DFT results

Within r²SCAN+rVV10, K$_2$CeDySe$_4$ (P2/m) is found to have an effective mass of holes in the b direction of 24 m_0.

Within DFT (r2SCAN), VW3P8 (Cm) is found to have a V/N of 14.5 Å³/atom.

Pd$_9$Cu$_2$In (P4/mmm) was studied in DFT (r2SCAN), where its interband imaginary permittivity ε″ at 3 eV equals 9.5 and its interband imaginary permittivity ε″ at 5 eV equals 6.3.

CuPtTe$_4$ (P2/m) was studied in r²SCAN+rVV10, where its D(E$_F$) with spin-orbit interaction equals 0.51 per eV per atom.

Within r²SCAN+U, Pu$_4$PI$_5$ (C2/m) is found to have an E$_f$ of -1.42 eV/atom.

Ba$_2$CoUO$_6$ (Fm$\bar{3}$m) was studied in r²SCAN+U, where its bulk-to-shear modulus ratio equals 2.43, its longitudinal speed of sound equals 5.02 km/s, its transverse speed of sound equals 2.59 km/s, its average acoustic velocity equals 2.90 km/s, its Debye characteristic temperature equals 351 K and its minimum lattice thermal conductivity κ$_{min}$ equals 0.94 W/m·K.

Within r²SCAN+rVV10, C$_6$H$_4$Cl$_2$N$_2$Ni (Pnma) is found to have an energy separation to the next valence band of the same spin of 0.01 eV.

La$_2$IrSi (P2$_1$/m) was studied in DFT (r2SCAN), where its interband imaginary permittivity ε″ at 3 eV equals 14 and its interband imaginary permittivity ε″ at 5 eV equals 8.6.

Within DFT (r2SCAN), Ba$_2$Pt$_4$CuGe$_3$ (P$\bar{4}$m2) is found to have a width of the hyperbolic region of 0.00 eV and an interband ε$_2$ averaged over 800–2500 nm of 28.

Within DFT (r2SCAN), Sr2Au3InGe4 (P-4m2) is found to have a N_4d(E$_F$) of Sr in states/(eV·Sr atom) of 0.20, a N_5d(E$_F$) of Au in states/(eV·Au atom) of 0.099, a N_5s(E$_F$) of In in states/(eV·In atom) of 0.080, a N_5p(E$_F$) of In in states/(eV·In atom) of 0.10, a N_4s(E$_F$) of Ge in states/(eV·Ge atom) of 0.038 and a N_4p(E$_F$) of Ge in states/(eV·Ge atom) of 0.33.

In the lab, Mn3(PO4)2 (P21/c) shows a volume of 12.00 Å³/atom (diffraction). Within r²SCAN+U, Mn3(PO4)2 (P21/c) is found to have a V/N of 13.5 Å³/atom.

Within r²SCAN+rVV10, La6Sb2TeS3 (C2/m) is found to have a D(E$_F$) with spin-orbit interaction of 0.42 per eV per atom.

La$_3$Cu$_2$Sn$_3$ (Cmcm) was studied in DFT (r2SCAN), where its magnetization M equals 0.00 Bohr magnetons per atom.

(N$_2$H$_6$)(HPO$_3$F)$_2$ (C2/c) was studied in r²SCAN+rVV10, where its V$_{zz}$(F) equals 17.0 ×10²¹ V/m² and its η$_Q$(F) equals 0.05.

CeZnTl (P6$_3$/mmc) was studied in DFT (r2SCAN), where its Fermi-level density of states equals 0.34 per eV per atom.

Sn2Se3 (R-3m) was studied in r²SCAN+rVV10, where its D(E$_F$) with spin-orbit interaction equals 0.30 per eV per atom.

Cs$_3$RbCd$_2$Sn$_2$ (Pm) was studied in DFT (r2SCAN), where its valence-band separation E$_{v1}$ − E$_{v2}$ equals 0.30 eV.

Ca$_5$Po$_4$Se (Immm) was studied in r²SCAN+rVV10, where its V/N equals 32.6 Å³/atom.

CaAg2NiF6 (Pmmn) was studied in r²SCAN+U, where its V/N equals 14.6 Å³/atom.

Within DFT (r2SCAN), Y$_2$MnNi$_3$P$_4$ (P$\bar{4}$m2) is found to have a V$_{zz}$(Y) of -0.24 ×10²¹ V/m², a η$_Q$(Y) of 0.94 and a V$_{zz}$(Mn) of -0.01 ×10²¹ V/m².

Rb$_4$IrO$_4$ (C2/m) was studied in DFT (r2SCAN), where its mean atoms-in-molecules (AIM) basin volume for Rb equals 26.1 Å³, its mean atoms-in-molecules (AIM) basin volume for Ir equals 19.7 Å³ and its mean atoms-in-molecules (AIM) basin volume for O equals 16.8 Å³.

Within r²SCAN+rVV10, Ba$_5$Ga$_4$Te$_4$S$_7$ (Imm2) is found to have a G of 18.5 GPa, a tensile modulus of 48.0 GPa, a Poisson's ratio (μ) of 0.30, a density ρ of 4.79 g cm⁻³, a bulk modulus of elasticity of 38.7 GPa and a universal anisotropy index A^U of 1.0.

La2EuPt3Pb3 (Amm2) was studied in DFT (r2SCAN), where its theoretical band-gap energy (incl. SOC) equals 0.00 eV.

ZrWSi (Pnma) was studied in DFT (r2SCAN), where its second-order elastic constant C$_{11}$ equals 333 GPa, its second-order elastic constant C$_{12}$ equals 172 GPa, its second-order elastic constant C$_{13}$ equals 103 GPa, its second-order elastic constant C$_{22}$ equals 266 GPa, its second-order elastic constant C$_{23}$ equals 131 GPa and its second-order elastic constant C$_{33}$ equals 391 GPa.

La2AgZn3Ge4 (P-4m2) was studied in DFT (r2SCAN), where its mean net atomic charge of La from Bader analysis equals 1.55 e, its mean net atomic charge of Ag from Bader analysis equals -0.35 e, its mean net atomic charge of Zn from Bader analysis equals 0.07 e and its mean net atomic charge of Ge from Bader analysis equals -0.74 e.

Within DFT (r2SCAN), NaCdAlF$_6$ (Pnma) is found to have a theoretical bandgap of 5.66 eV.

Within r²SCAN+U, Ba$_3$Sr$_5$MnTi$_7$O$_{24}$ (Cm) is found to have a magnetization M of 0.00 Bohr magnetons per atom.

CsCl-type YbZn was studied in DFT (r2SCAN), where its N_5d(E$_F$) of Yb in states/(eV·Yb atom) equals 0.64, its N_4f(E$_F$) of Yb in states/(eV·Yb atom) equals 0.82 and its N_3d(E$_F$) of Zn in states/(eV·Zn atom) equals 0.007.

RbBiBr$_4$ (C2/c) was studied in r²SCAN+rVV10, where its conduction-band effective mass equals 3.40 m_0.

BaSr$_2$Mg (P4mm) was studied in DFT (r2SCAN), where its mean net atomic charge of Ba from Bader analysis equals 0.75 e, its mean net atomic charge of Sr from Bader analysis equals 0.37 e and its mean net atomic charge of Mg from Bader analysis equals -1.49 e.

Within r²SCAN with spin–orbit coupling, NaYAs2O7 (C2) is found to have a r2SCAN gap with SOC of 4.56 eV.

Ga$_2$Ti$_2$O$_7$ (P2$_1$/c) was studied in DFT (r2SCAN), where its second-order elastic constant C$_{11}$ equals 213 GPa, its second-order elastic constant C$_{12}$ equals 78.4 GPa, its second-order elastic constant C$_{13}$ equals 56.3 GPa, its second-order elastic constant C$_{22}$ equals 178 GPa, its second-order elastic constant C$_{23}$ equals 43.5 GPa and its second-order elastic constant C$_{33}$ equals 167 GPa.